{"formula": "monoclinic Cd3BiClI2", "sg": "Pm", "xc": "PBEsol", "volume [Å3/atom]": 38.6}
{"formula": "Y2C electride", "sg": "R-3m", "case": "+0.8% biaxial strain in the (0001) plane", "xc": "BEEF-vdW", "volume [Å3/atom]": 23.2, "observed": "unstrained Y2C (R-3m): volume 22.71 Å³/atom (diffraction)"}
{"formula": "orthorhombic Cd3SeSTe", "sg": "C2221", "xc": "SevenNet-l3i5+D3(BJ) (machine-learned potential)", "volume [Å3/atom]": 29.3}
{"formula": "C54 TiSi2", "xc": "r2SCAN", "volume [Å3/atom]": 14.0, "observed": "volume 14.14 Å³/atom (diffraction)"}